1. Ge1 O1 Pr1 Zn1 [P4/nmm]: r2SCAN meta-GGA ΔHf -1.64 eV/atom
2. ordered Ga1.75Al0.25O3 [P-1]: derived from HSE06, and from the study of self-trapping (r2SCAN, with the carrier's self-interaction removed), with any spin-orbit correction computed bandgap with any SOC correction, minus the depth of the hole polaron level 2.58 eV
3. Al1 Er1 Ge1 O5 [Pbam]: r2SCAN meta-GGA crystal density 6.92 g/cm^3, E_hull (compound itself excluded from the hull) -12 meV per atom
4. ThFe2Si2 [I4/mmm], (104) surface: r2SCAN meta-GGA E_vac − EF 3.71 eV
5. In1 Se3 Y1 [R3m]: the RPA on formation and cohesion (on r2SCAN's orbitals) RPA energy of formation ΔEf -1.39 eV/atom, cohesive energy E_coh from ACFDT-RPA 4.16 eV/atom
6. α-TeO2 [P41212], spin polarization neglected: HSE06 hybrid DFT computed smallest direct gap 4.21 eV, crystal density 5.75 g/cm^3 [measured: TeO2 (P41212): density 5.9 g/cm³; TeO2 (alpha-TeO2 (paratellurite), P41212): smallest direct gap 3.79 eV (powder, diffuse reflectance spectroscopy)]
7. K3 O7 Ta2(001) surface [I4/mmm]: r2SCAN meta-GGA E_vac − EF 4.48 eV
8. B2 Hf1 O6 Sr1 [R-3]: HSE06 hybrid DFT computed Eg 7.10 eV
9. N1 Ta1 Ti1 [P-3m1], rich: N: r2SCAN meta-GGA surface energy of the easiest face's energetically favored termination at the upper limit of the N chemical potential 2.12 J m-2, work function of the most stable termination of the lowest-energy surface in the N-rich limit 3.89 eV
10. As7 Ca8 F8 Mg8 O32 Zr1(001) surface [C2]: r2SCAN meta-GGA surface energy 0.80 J m-2
11. Mo1 Si1 Zr1(112) surface [Pnma]: DFT-LDA E_vac − EF 4.38 eV
12. Sc6TcBi2 [P-62m]: r2SCAN meta-GGA net spin moment 0.00 μB per atom
13. Ba1 Hg1 O2 [R-3m]: r2SCAN+rVV10 mean atomic volume 23.4 Å3/atom [measured: Ba1 Hg1 O2 (P6322): volume 20.59 Å³/atom (diffraction)]
14. Br5 Cs1 Sn2 [I4/mcm]: r2SCAN+rVV10 shear modulus 9 GPa, Young's modulus 23 GPa
15. CdGa2Cl8 [Pc]: r2SCAN+rVV10 shear modulus 7 GPa, Young's modulus 19 GPa
16. Hg3 Pd5 [Cmmm]: r2SCAN meta-GGA net spin moment 0.00 μB per atom
17. Cu1 Pd3(111) surface [I4/mmm]: r2SCAN meta-GGA E_vac − EF 4.92 eV
18. O10 Sn2 Ti3 [Cmm2]: HSE06 hybrid DFT computed Eg 3.46 eV
19. Ag16 Al7 Dy1 Ga8 Te32 [I-4]: HSE06 hybrid DFT (remark: 4f levels left out) computed Eg 1.66 eV
20. Bi1 In1 O2(20-21) surface [P63/mmc]: r2SCAN+rVV10 surface energy 1.02 J m-2
21. Bi1 Sc1 Zr2 [I-4]: r2SCAN meta-GGA mean specific surface energy of the Wulff polyhedron 1.13 J m-2, dominant facet family's share of the equilibrium crystal shape (ECS) area 41 %, flatness of the Wulff polyhedron 1, elongation of the equilibrium morphology 1.08, degree of sphericity of the equilibrium crystal habit 0.94, ΔEf (5 nm particle) -0.168 eV/atom
22. As4 Be1 Cd1 Ge2 [I-4], Cd self-interstitial: r2SCAN, against HSE06's band edges donor ionization energy ΔED from the conduction band edge 0.49 eV, distance of the deepest charge transition level from the closer band edge 0.49 eV
23. Ba1 Ni2 Si2 [Cmcm]: r2SCAN meta-GGA mean atomic volume 19.7 Å3/atom [measured: volume 19.70 Å³/atom (diffraction)]
24. Ca1 O4 W1 [P2/c]: r2SCAN+U static dielectric constant κ 13.3 [measured: Ca1 O4 W1 (I41/a): static permittivity 10 (ceramic, microwave frequency)]
25. Ti3ZnN [Cmcm]: HSE06 hybrid DFT computed Eg 0.00 eV
26. In1 K3 Sb2 [Ibam]: a learned potential, on slabs that it relaxed and DFT didn't mean surface energy γ of the equilibrium morphology (slabs relaxed by ML force field, not by DFT) 0.30 J m-2, Wulff area fraction of the main facet family from slabs relaxed with a machine-learning potential but not with DFT 49 %, Wulff shape flatness (MLIP-relaxed slabs, no DFT relaxation) 1.413, elongation of the equilibrium crystal shape from slabs relaxed with a machine-learned potential rather than DFT 1.04, equilibrium morphology sphericity (slabs optimised by ML potential, not by DFT) 0.91
27. Sc36Co13In5 [C2/m]: r2SCAN meta-GGA (remark: the magnetic order is undecided) largest site-resolved magnetic moment 1.31 μ_B, μ_0M_s 0.01 T, magnitude of the spin polarisation P at the Fermi energy 13 %, lowest energy among non-FM spin configurations, referenced to FM 3 meV per magnetic atom
28. In2 Si1 Te1 [I-42d]: HSE06 hybrid DFT computed Eg 1.10 eV
29. Ge1 Os1 Ti1(110) surface [Ima2]: r2SCAN meta-GGA r2SCAN-calculated energy of nondissociative adsorption of H2O -1.07 eV
30. Sc3 Te1(010) surface [Cmcm]: r2SCAN meta-GGA surface energy 0.89 J m-2
31. Mo1 N2 Zr1(112) surface [Pnma]: r2SCAN meta-GGA E_vac − EF 4.06 eV
32. FePd7 [Fm-3m], (111) surface, slab: large: r2SCAN meta-GGA r2SCAN-calculated hydrogen adsorption energy ΔE_H -0.62 eV, DFT-r2SCAN CO adsorption energy -1.923 eV, r2SCAN adsorption energy of H relative to that of CO 1.30 eV